Simulation summary

Compound  Space group  System  Method  Remark  Result  experiment
Sn<sub>2</sub>Rh  I4/mcm, no. 140  -  HSE06  -  density of states N(E) averaged over approximately E<sub>F</sub> ± 0.2 eV 0.323 states/eV per atom  -
Cu<sub>2</sub>HgSiS<sub>2</sub>Se<sub>2</sub>  Fmm2, no. 42  -  r²SCAN  -  cell volume per atom 20.9 Å^3/atom  -
rutile hafnium dioxide  -  +2% biaxial strain in the (001) plane  PBEsol  -  cell volume per atom 12.7 Å^3/atom  unstrained HfO2 (P21/c): volume = 11.53 Å³/atom (diffraction)
Pb2SeTe  R-3m  +1.5% biaxial strain in the (0001) plane  PBEsol  -  cell volume per atom 31.2 Å^3/atom  -
Pt5AgSi  P4/mmm  -  r²SCAN  -  phonon contribution to the basal-plane electrical resistivity at 300 K 12.76 μΩ cm; c-axis electron-phonon resistivity at 300 K 15.01 μΩ cm; λ<sub>ep</sub> 0.434; electron MFP at 300 K 7.794 nm  -
ZrWSi<sub>2</sub>  P2<sub>1</sub>/m, no. 11  -  r²SCAN  -  formation enthalpy -0.41 eV atom⁻¹  -
C15 Rh<sub>2</sub>Ca  -  -  OFR2  -  cell volume per atom 17.3 Å^3/atom  -
Hf2MoNi  P4/mmm  -  r²SCAN  doubtful: differences from other cells or methods may come from unequal k-meshes, smearings or other settings  lowest zone-center optical phonon frequency (negative if imaginary) 72.86 cm⁻¹  -